Within Stillinger-Weber (force field), Zn2STe [P63mc] (P3m1 order with 50% unlike pairs) is found to have a total energy minus that of the P3m1 configuration in which 25% of pairs are unlike of 4.547 meV/atom.
Within GGA-PBEsol, NbVC2 [P-6m2] (under biaxial strain of -3% in the (0001) plane, other dimensions fixed) is found to have a mean NN distance of 2.072 angstrom, a minimum first-shell distance around V of 2.039 angstrom and a maximum first-shell bond length around vanadium of 2.039 angstrom.
In the lab, GaAl3O6 (alloy, R-3c) shows a band gap of 7.88 eV (film, XPS energy-loss onset). Within DFT-LDA, GaAl3O6 [R3] is found to have a theoretical bandgap energy of 5.13 eV.
TiGeO4 [P2_1/c] (-3% [100] uniaxial strain) was studied in HSEsol, where its theoretical minimum direct band gap equals 3.217 eV.
Mo3WTe8 [Pmm2] (-0.5% [100] uniaxial strain) was studied in rev-vdW-DF2, where its volume equals 25.3 Å³/atom.
SiGe [P6_3/mmc] (+2.4% [11-20] uniaxial strain) was studied in GFN1-xTB (tight binding), where its volume equals 23.4 Å³/atom.
Ge2SiN4 [Cc] (under biaxial strain of +2.4% in the (001) plane, other dimensions fixed) was studied in GGA-PBEsol, where its E_strain equals 19.24 meV/atom and its avg. in-plane stress (+ = tension) equals 11.61 GPa.
Within PET-MAD-S 1.6 (machine-learned potential), Zn5S4Se [R3m] is found to have a formation enthalpy of -0.99 eV atom⁻¹.
Within rSCAN, Sn2Ag5Pd [Pmm2] is found to have an average DOS within approximately ±0.2 eV of the Fermi level of 0.284 states/eV per atom.
AgNaO [I4/mmm] (+1% [001] uniaxial strain) was studied in GGA-PBE, where its lowest zone-center optical phonon frequency (negative if imaginary) equals 54.50 1/cm, its average high-frequency dielectric constant equals 4.440 and its isotropically averaged refractive index n(λ → ∞) equals 2.107.
Within GGA-PBE, zinc-blende GaSb [F-43m] (+0.8% uniaxial strain along [001]) is found to have a volume of 30.4 Å³/atom.
Within PET-OMat-S (machine-learned potential), Al4Zn [R-3m] is found to have a formation enthalpy of 0.01 eV atom⁻¹.
Within PET-OMat-S (machine-learned potential), Mg3Sn [Pm-3m] is found to have an isotropic aggregate VP of 4.366 km/s, a S-wave velocity of the polycrystalline material of 2.287 km/s and a θD from elastic constants of 269.9 K.
Experiment gives Mo2Se3Te (alloy, P63/mmc) an optical gap of 1.42 eV (1 layer, photoluminescence peak). Within DFT-LDA, Mo2Se3Te [P3m1] (+1.6% biaxial strain parallel to (0001)) is found to have a theoretical minimum direct band gap of 1.000 eV.
Within PBE+D3(BJ), AuInSb2 [R3m] is found to have a volume of 32.2 Å³/atom.
In experiments on unstrained Li3N (P6/mmm), the band gap is 2.2 eV (300 K). Within GW (G0W0 from PBE), α-lithium nitride (-3% biaxial strain parallel to (10-10)) is found to have a theoretical bandgap energy of 1.73 eV.
manganese(II) selenide (MnSe) [Cmc2_1] was studied in WC, where its magnetic moment equals 0.00 μB per atom.
Within SevenNet-0 (machine-learned potential), Ba2HfNbO6 [P4/mmm] is found to have a volume of 14.6 Å³/atom.
tetragonal BTO [P4mm] (pressurized to 5 GPa) was studied in GGA-PBE (remark: doubtful), where its directional harmonic mean hole mass ⟨1/mh*⟩⁻¹ equals 1.162 mₑ.
MgHgPb3Te5 [R3m] was studied in PET-OMat-S (machine-learned potential), where its volume equals 32.4 Å³/atom.
Within GGA-PBE, GeSi5C6 [Cm] (at the lattice parameters of PbSi5C6) is found to have a directional harmonic mean hole mass ⟨1/mh*⟩⁻¹ of 0.445 mₑ.
Within RPBE, RuNi2Si6 [I4/mmm] is found to have a volume of 14.2 Å³/atom.
Within GGA-PBE, Cu2AgNi3Ge2 [Pmm2] (at the lattice parameters of Ni3AgCu2Sn2) is found to have a mean NN distance of 2.595 angstrom and a mean distance d_avg of the 12 nearest atoms from the Ge site of 2.753 angstrom.
Within GGA-PBEsol, FeCo2Ni [P4/mmm] is found to have a formation enthalpy of -0.02 eV atom⁻¹.